Compound & Symmetry & System & Theory & Remark & Result & measured \\
\hline
CaRhNiSi$_2$ & No. 119 & - & DFT-HSE06 & - & compression modulus 122 GPa & - \\
Ti$_6$HfNb$_2$In$_3$ & No. 65 & - & PET-OMat-S (machine-learned potential) & - & formation energy from the elements -0.1 eV/atom & - \\
MgZrAu2 & P63/mmc & - & DFT-PBEsol & - & volume 19 Å3/atom & - \\
Ta$_4$NiIr$_7$ & No. 12 & (001) plane strained biaxially by +1% & DFT-r2SCAN & - & minimum optical phonon frequency ω$_{min}$ at the Γ point (imaginary modes negative) 57.58 cm^-1 & - \\
cubic zirconium mononitride & - & - & r²SCAN-L & - & volume 12 Å3/atom & volume = 11.99 Å³/atom (diffraction) \\
bismuth antimonate & No. 88 & - & MACE-MPA-0 (machine-learned potential) & without LO-TO splitting & ω$_{max}$(Γ) 679 cm^-1 & BiSbO4 (C2/c): highest zone-centre phonon = 783 cm⁻¹ (powder, Raman) \\
TiCo$_2$Al$_3$ & No. 123 & - & vdW-DF-cx & - & calculated band-gap energy 0.0 eV & - \\
wolframite-type nickel molybdate & - & uniaxial [100] strain of +2.4%, laterally clamped & r²SCAN+rVV10 & not the ground state & magnetization M 0.3 Bohr magnetons per atom & - \\
Ru$_2$HfSi & No. 123 & - & MS0 & - & calculated band-gap energy 0.0 eV & - \\
Rb2Cu2TeSe & Amm2 & - & DFT-PBEsol & without LO-TO splitting & ω$_{max}$(Γ) 322 cm^-1 & - \\
InGa$_2$AsSb$_2$ & No. 156 & (10$\bar{1}$0) plane strained biaxially by -3% & DFT-PBEsol & without LO-TO splitting & ω$_{max}$(Γ) 227 cm^-1 & - \\
VCrNi$_8$ & No. 83 & (001) plane strained biaxially by +2.4% & DFT-r2SCAN & - & minimum optical phonon frequency ω$_{min}$ at the Γ point (imaginary modes negative) 145.5 cm^-1 & - \\
BeHg$_2$TeSe$_2$ & No. 36 & - & optPBE-vdW & doubtful: the gap is so narrow that the bands may be inverted & m$_h$* (harmonic average over directions) 0.255 m₀ & - \\
antiperovskite Ca3SnO & Pm-3m & -1.5% uniaxial strain along [111] & r²SCAN0 & - & calculated band-gap energy 1.2 eV & - \\
CsTlTiCl$_5$Br & No. 44 & - & DFT-r2SCAN & doubtful & m$_h$* (harmonic average over directions) 1.327 m₀ & - \\
W$_2$RhCo & No. 139 & - & DFT-PBEsol & - & D(E) averaged from about 0.2 eV below to about 0.2 eV above E$_F$ 0.514 states/eV per atom; average Fermi velocity 6.346 10⁵ m/s; isotropic shear modulus μ (Hill approximation) 146.1 GPa; aggregate Young's modulus Y (VRH) 379.3 GPa; single-crystal elastic constant C11 420.7 GPa; single-crystal elastic constant C12 314.4 GPa & - \\
KLaZr$_2$O$_6$ & No. 44 & - & BEEF-vdW & - & formation energy from the elements -3.3 eV/atom & - \\
Ga2S3 & R-3c & on the lattice of In2S3 & rSCAN & - & D(E) averaged from about 0.2 eV below to about 0.2 eV above E$_F$ 0.159 states/eV per atom & - \\
Rb2AsPSe6 & Imm2 & - & DFT-HSE06 & - & average distance d$_{avg}$ from As to the 4 nearest atoms 2.324 angstrom & - \\
MoTi$_{2}$CN$_{2}$ & I4/mmm, tetragonal & - & DFT-PBEsol & - & minimum optical phonon frequency ω$_{min}$ at the Γ point (imaginary modes negative) 162.9 cm^-1 & - \\
CaPbHf$_2$O$_6$ & No. 44 & - & MS-B86bl & - & formation energy from the elements -2.8 eV/atom & - \\
purple gold (AuAl$_2$) & - & - & DFT-PBEsol & - & minimum optical phonon frequency ω$_{min}$ at the Γ point (imaginary modes negative) 230.4 cm^-1 & - \\
Ca$_3$AlN$_3$ & No. 123 & uniaxial [001] strain of -1% & DFT (LDA) & - & D(E) averaged from about 0.2 eV below to about 0.2 eV above E$_F$ 0.267 states/eV per atom & - \\
ZrRuPdGa & I-4m2 & - & DFT-PBEsol & - & volume 16 Å3/atom & - \\
HfNbC2 & R-3m & +1% biaxial strain in the (11-20) plane & DFT-HSE06 & - & calculated band-gap energy 0.0 eV & - \\
GaAl$_6$As$_7$ & No. 160 & - & DFT-r2SCAN & - & m$_h$* (harmonic average over directions) 0.261 m₀ & - \\
Ta$_2$VNi & No. 123 & - & DFT-PBEsol & - & minimum optical phonon frequency ω$_{min}$ at the Γ point (imaginary modes negative) 102.0 cm^-1 & - \\
Ba$_2$Ag$_2$AsP & No. 187 & - & v2-sregTM & doubtful: the gap is so narrow that the bands may be inverted & electron effective mass 0.53 m₀ & - \\
Ti6ZnSi & Pm-3 & - & DFT-HSE06 & - & D(E) averaged from about 0.2 eV below to about 0.2 eV above E$_F$ 0.739 states/eV per atom; isotropic shear modulus μ (Hill approximation) 73.01 GPa; aggregate Young's modulus Y (VRH) 184.5 GPa; single-crystal elastic constant C11 224.3 GPa; single-crystal elastic constant C12 83.22 GPa; single-crystal elastic constant C44 74.70 GPa & - \\
ZrTi$_2$GeO$_8$ & No. 47 & - & DFT-PBEsol & - & largest normal-mode wavenumber at the simulation cell's Brillouin-zone center 841.0 cm^-1 & - \\
AgInSeTe & No. 24 & - & PET-OMat-S (machine-learned potential) & - & volume 32 Å3/atom & - \\
ScInZr$_2$N$_4$ & No. 65 & - & DFT-r2SCAN & - & resistivity ρ at 300 K 24 micro-ohm cm & - \\